Crystal & Symmetry & System & Functional & Remark & Result & experiment \\
\hline
Mn$_{14}$CrCo & P4/mmm & - & MEAM (force field) & - & volume per atom 12.4 Å3/atom & - \\
ordered Sr$_{1.5}$Ca$_{2.5}$NiS$_6$ & R32 & (11$\bar{2}$0)-plane biaxial strain: -0.8% & PBEsol & doubtful: the gap is so narrow that the bands may be inverted & electron effective mass 0.52 m0 & - \\
ordered NaAl$_{0.5}$Ga$_{0.5}$Te$_2$ & Pc & - & HSE06 & - & computed minimum direct band gap 2.577 eV & - \\
MnPd$_2$Co$_3$ & C2/m & - & MACE-MPA-0 (machine-learned potential) & - & frequency of the lowest Γ-point optical mode (negative values denote imaginary frequencies) 87.49 cm-1 & - \\
PdZn$_4$ & Immm & same cell size and shape as PdCu$_4$ & r²SCAN+SOC & - & DOS within ~0.2 eV of E$_F$ 0.257 states/eV per atom & - \\
MnAl & Pm-3m & +1% biaxial strain in the (110) plane & r²SCAN+SOC & - & DOS within ~0.2 eV of E$_F$ 0.514 states/eV per atom; largest local magnetic moment (spin contribution) 3.316 μ_B; maximum absolute m$_{orb}$ over all atomic sites 0.012 μ_B & unstrained MnAl (τ, P4/mmm): ordered moment 1.94 μB (for Mn) \\
ordered BiGaTe$_{1.5}$S$_{1.5}$ & Pm & - & r²SCAN+rVV10 & doubtful: the gap is so narrow that the bands may be inverted & electron effective mass 0.19 m0 & - \\
Pt$_2$Cu$_2$Ga & R$\bar{3}$m & - & PET-OMat-S (machine-learned potential) & - & bulk modulus B$_0$ 150 GPa & - \\
TeAsI & C2/m & - & SCAN & doubtful: it includes the strain energy of another functional's geometry & formation energy from the elements -0.20 eV per atom & - \\
Cd$_4$OS$_3$ & Pmn2$_1$ & +3% strain along [100], no Poisson relaxation & HSE06 & - & computed minimum direct band gap 1.762 eV; axial stress under uniaxial loading (tensile positive) 2.762 GPa & - \\
Na$_2$NiPbO$_4$ & P2/m & - & HSE06 & - & largest local magnetic moment (spin contribution) 1.745 μ_B & - \\
Ti$_3$TaC$_3$ & Cmcm & (010)-plane biaxial strain: -1.6% & mBEEF & - & DOS within ~0.4 eV of E$_F$ 0.331 states/eV per atom & - \\
FeMnS$_3$ & P2$_1$/m & - & r2SCAN & - & net magnetic moment μ 0.83 μB/atom & - \\
K$_2$LiCrH$_6$ & P$\bar{3}$m1 & - & PBEsol & - & frequency of the lowest Γ-point optical mode (negative values denote imaginary frequencies) 73.10 cm-1 & - \\
CaCu5-type LaNi$_5$ & - & - & PET-OMat-S (machine-learned potential) & - & volume per atom 14.2 Å3/atom & volume 14.42 Å³/atom (diffraction) \\
Sr$_2$LiAuIn$_4$ & Amm2 & - & r2SCAN & - & formation energy from the elements -0.53 eV per atom & - \\
cubic InN & - & - & PBEsol & - & volume per atom 15.5 Å3/atom & InN (P63mc): volume 15.39 Å³/atom (diffraction) \\
Mg$_2$Pb$_2$ZnSe$_5$ & Imm2 & - & r²SCAN-L & - & computed minimum direct band gap 1.501 eV & - \\
MnRu$_2$Zn & Fm$\bar{3}$m & - & r2SCAN & not the ground state; doubtful & crystallographic density D$_x$ 10.06 g/cc; avg. NN distance r$_{NN}$ 2.586 Å; lattice constant a 5.971 Å; Mn-site bond length averaged over the 8 nearest neighbours 2.586 Å & - \\
ordered PbMg$_{0.5}$Zn$_{0.5}$S$_2$ & Pmm2 & same cell size and shape as Pb$_2$MgSnS$_4$ & HSE06 & - & computed minimum direct band gap 1.613 eV & - \\
Mg$_2$TlSbN$_4$ & Pmn2$_1$ & same cell size and shape as Mg$_2$InSbN$_4$ & PBEsol & - & computed VBM–CBM gap 0.75 eV & - \\
ordered Si$_{1.5}$Ge$_{0.5}$C & Cmc2$_1$ & - & SCAN+rVV10 & - & computed minimum direct band gap 1.706 eV & - \\
Mn$_3$CoFe$_6$Ni$_6$ & I4mm & under uniaxial strain of -1.5% in the [001] direction & PBEsol & - & mean transverse strain ε$_{trans}$ 0.386 % & - \\
HfTaF$_6$ & Fm$\bar{3}$m & - & LDA & doubtful: it includes the strain energy of another functional's geometry & formation energy from the elements -3.01 eV per atom & - \\
Rb3TaSe4 & I-43m & - & SCAN & - & hole effective mass (harmonic mean over directions) 1.257 m0 & - \\
TiCoNiAl & P4222 & - & LDA & doubtful: it includes the strain energy of another functional's geometry & formation energy from the elements -0.57 eV per atom & - \\
Sn2SeSO10 & C2, monoclinic & under 3 GPa & DD-r²SCANH & - & computed VBM–CBM gap 6.18 eV & - \\
VFe$_2$Pd$_6$ & Fmmm & - & BEEF-vdW & doubtful & DOS within ~0.2 eV of E$_F$ 0.801 states/eV per atom; spin polarization ratio near the Fermi energy -51.04 %; largest local magnetic moment (spin contribution) 2.892 μ_B & - \\
Co$_4$Al$_3$Ni & Immm & - & r2SCAN & - & net magnetic moment μ 0.73 μB/atom & - \\
W2Ru3IrCo2 & Pmm2 & - & OFR2 & - & DOS within ~0.2 eV of E$_F$ 0.714 states/eV per atom & - \\
Hf$_5$Ta & P$\bar{6}$2m & - & SevenNet-0 (machine-learned potential) & doubtful: it relaxed to a cell whose proportions differ from the given one's by over 8% & volume per atom 21.7 Å3/atom & - \\
MgTl2SiTeSe3 & Cm & - & PBEsol+SOC & doubtful: it includes the strain energy of another functional's geometry & formation energy from the elements -0.54 eV per atom & - \\